[r²SCAN+rVV10] BaZn2Sn2 (space group P4/nmm, no. 129): average volume per atom = 25.1 Å³/atom [observed: volume 24.92 Å³/atom (diffraction)]
[GW (G0W0 from r²SCAN)] β-InSe (space group P6_3/mmc, no. 194), start: r²SCAN: computed electronic band gap = 1.47 eV [observed: band gap 1.34 eV (as the energy of the lowest free exciton, at 17 K, by optical absorption, on a single crystal)]
[r²SCAN+rVV10] CsCdIBr2 (space group P4/mmm, no. 123): formation energy from the elements = -1.35 eV per atom
[a switching path (energies and Berry phases in r²SCAN)] wurtzite-stannite Cu2ZnSiS4: intrinsic coercive field = 57.8 MV/cm